{"formula": "C1 N1 Nb1 Ta1", "sg": "P3m1", "case": "at 2.5 GPa", "xc": "PBEsol", "volumetric strain [%]": -0.728}
{"formula": "GeSiO4", "sg": "Cmmm", "case": "+1.2% uniaxial strain along [100]", "xc": "GW (G₀W₀@PBE)", "computed energy gap [eV]": 4.97}
{"formula": "Ge3Si7", "sg": "Cm", "case": "+3% shear strain between [001] and [010]", "xc": "optB86b-vdW", "computed lowest direct bandgap [eV]": 0.890}
{"formula": "SrSn2As2", "sg": "R-3m", "xc": "r2SCAN", "V/N [A^3/atom]": 28.0, "experimental value": "volume 27.27 Å³/atom (diffraction)"}
{"formula": "C1 Hf1 N4 Zr4", "sg": "R-3m", "xc": "MACE-MPA-0 (machine-learned potential)", "C44 [GPa]": 165.9, "isotropic Poisson ratio (VRH)": 0.262, "isotropic aggregate V_P [km/s]": 7.455, "polycrystalline shear wave velocity [km/s]": 4.234, "Debye temperature (elastic) [K]": 607.5}
{"formula": "Ni", "xc": "revPBE", "V/N [A^3/atom]": 11.1, "experimental value": "volume 10.94 Å³/atom (293 K, diffraction)"}
{"formula": "Ag3 Cu1 Ni2 Sn2", "sg": "Pm", "xc": "PBEsol", "V/N [A^3/atom]": 15.4}
{"formula": "L12 AuCu3", "sg": "Pm-3m", "xc": "AM05", "V/N [A^3/atom]": 12.7, "experimental value": "volume 13.08 Å³/atom (diffraction)"}
{"formula": "Cd1 Mg1 S1 Se1", "sg": "Pmm2", "xc": "r2SCAN", "harmonic mean of the directional hole effective masses [m₀]": 0.473}
{"formula": "Al2 La1 O6 Y1", "sg": "I-42m", "case": "-1.6% uniaxial strain along [100]", "xc": "PBE", "V/N [A^3/atom]": 10.7}
{"formula": "Hf3 S8 V1", "sg": "P2/m", "case": "-1% uniaxial strain along [010]", "xc": "PBE", "magnetic moment [μB per atom]": 0.08}
{"formula": "Ba1 Cu1 F1 Te1", "sg": "P4/nmm", "xc": "LDA", "harmonic mean of the directional hole effective masses [m₀]": 0.451}
{"formula": "In3P2As", "sg": "I-4m2", "xc": "r2SCAN", "V/N [A^3/atom]": 26.6}
{"formula": "Mo3 Ni1 Ti2", "sg": "Cm", "xc": "MACE-MPA-0 (machine-learned potential)", "V/N [A^3/atom]": 15.3}
{"formula": "simple cubic Sb", "xc": "r2SCAN+D3(BJ)", "Fermi velocity averaged over the Fermi surface [10⁵ m/s]": 16.73}
{"formula": "C1 Hf1 N2 V2", "sg": "I4/mmm", "case": "on the lattice of Zr2HfCN2", "xc": "PBEsol", "mean nearest-neighbour distance [angstrom]": 2.108, "mean V-site bond distance (CN = 6) [angstrom]": 2.270}